Simulation summary

formula & space group & system & expt. & functional & remark & top zone-centre optical mode [cm-1] \\
\hline
TiMo$_{2}$ & I4/mmm & - & - & r2SCAN & without LO-TO splitting & 269 \\
B2 RuAl & Pm-3m & +0.8% biaxial strain in the (001) plane & - & SevenNet-0 (machine-learned potential) & without LO-TO splitting & 182 \\
HfZr$_{2}$NbN$_{4}$ & P$\bar{6}$m2 & - & - & r2SCAN & without LO-TO splitting & 652 \\
A-La$_{2}$O$_{3}$ & - & biaxial ε$_{∥}$ = +1.2%, (0001) plane & unstrained La2O3 (P-3m1): highest zone-centre phonon = 408 cm⁻¹ (single crystal, Raman spectroscopy) & PBEsol & without LO-TO splitting & 436 \\
wurtzite ZnS & P6$_{3}$mc & biaxial ε$_{∥}$ = +1%, (0001) plane & unstrained ZnS (F-43m): highest zone-centre phonon = 276.9 cm⁻¹ (inelastic neutron scattering at room temperature) & PBEsol & without LO-TO splitting & 335 \\
zinc-blende InP & F-43m & +1% biaxial strain in the (111) plane & InP (F-43m): highest zone-centre phonon = 304 cm⁻¹ (at room temperature, by Raman scattering, on a single crystal) & PBEsol & without LO-TO splitting & 292 \\
fcc ScH$_{2}$ & - & - & - & PET-OMAD-S (machine-learned potential) & without LO-TO splitting & 1194 \\
VWCP & R3m & - & - & PBEsol & without LO-TO splitting & 704 \\
B1 YS & - & - & - & PBEsol & without LO-TO splitting & 299 \\
CaCAs$_{2}$ & R$\bar{3}$m & - & - & LDA & without LO-TO splitting & 1107 \\
Heusler TiPd2Al & Fm-3m & - & - & PBEsol & without LO-TO splitting & 273 \\
AlN & - & at a pressure of 8 GPa & AlN (F-43m): highest zone-centre phonon = 646 cm⁻¹ (film, infrared spectroscopic ellipsometry) & PET-OMat-S (machine-learned potential) & without LO-TO splitting & 736 \\